Computed values

| Formula | Symmetry | Method | Remark | ΔHf [eV per atom] | measured |
|---|---|---|---|---|---|
| BiIr2NbS8 | Pmn21 | MACE-MPA-0 (machine-learned potential) | doubtful: it includes the strain energy of another functional's geometry | -0.41 | - |
| WSiC2 | R3m, #160 | PET-OMAD-S (machine-learned potential) | - | 0.28 | - |
| Al4As3P | P-43m, #215 | PET-MAD-S 1.6 (machine-learned potential) | - | -0.64 | - |
| Sn2S3Se | Cm, #8 | r2SCAN+D3(BJ) | - | -0.54 | - |
| Al9Ni2Ba | P6/mmm, #191 | GGA-PBEsol | - | -0.38 | - |
| Sn2Si3C4Ge | R3m, #160 | MACE-MPA-0 (machine-learned potential) | - | 0.41 | - |
| Pd4Ni2Si3 | Amm2 | MACE-MPA-0 (machine-learned potential) | - | -0.64 | - |
| PbGeSSe | Pmn2_1, #31 | PET-OMat-S (machine-learned potential) | - | -0.37 | - |
| TiSnSi2O8 | P3m1 | MACE-MPA-0 (machine-learned potential) | - | -2.58 | - |
| SnSiGe2 | R3m, #160 | GGA-PBEsol | - | 0.08 | - |
| Mo2TiHf3N6 | P-62m, #189 | LDA | - | -1.65 | - |
| YbSi | Cmcm, #63 | PET-OMat-S (machine-learned potential) | - | -0.82 | formation enthalpy = -102.2 kJ/mol (298 K, Knudsen effusion mass spectrometry and weight loss) |
| Al4Ti | C2/m, #12 | GGA-PBEsol | doubtful: it includes the strain energy of another functional's geometry | -0.19 | - |
| Ni2PdCoFe6 | P4mm, #99 | GGA-PBEsol | - | 0.03 | - |
| NiIr2Si6 | I4/mmm, #139 | GGA-PBEsol | - | -0.54 | - |
| Mg2STe | Pmn2_1, #31 | GGA-PBEsol | - | -1.08 | - |
| BiSnSbS4 | R3m, #160 | r2SCAN+rVV10 | doubtful: it includes the strain energy of another functional's geometry | -0.41 | - |
| V2MoWO8 | P1 | WC | doubtful: it includes the strain energy of another functional's geometry | -2.07 | - |
| FeZr2HfSc3Te2 | Pm, #6 | GGA-PBE | doubtful | -0.57 | - |
| α-cristobalite-like CO2 | P41212 | MACE-MPA-0 (machine-learned potential) | - | -1.01 | - |
| CdZn3Li4As4 | P-43m, #215 | GGA-PBE | - | -0.50 | - |
| hafnium titanate (HfTiO4) | C2/m, #12 | r²SCAN | doubtful: it includes the strain energy of another functional's geometry | -3.51 | HfTiO4 (orthorhombic alpha-PbO2 type, disordered, Pbcn): formation enthalpy = -3.513 eV/atom (powder, 298 K, oxide-melt solution calorimetry with tabulated oxide enthalpies) |
| Cu6BrF2I3 | P31m, #157 | LAK | doubtful: it includes the strain energy of another functional's geometry | -0.62 | - |
| Sn5GeN8 | Pm | r²SCAN | - | 0.18 | - |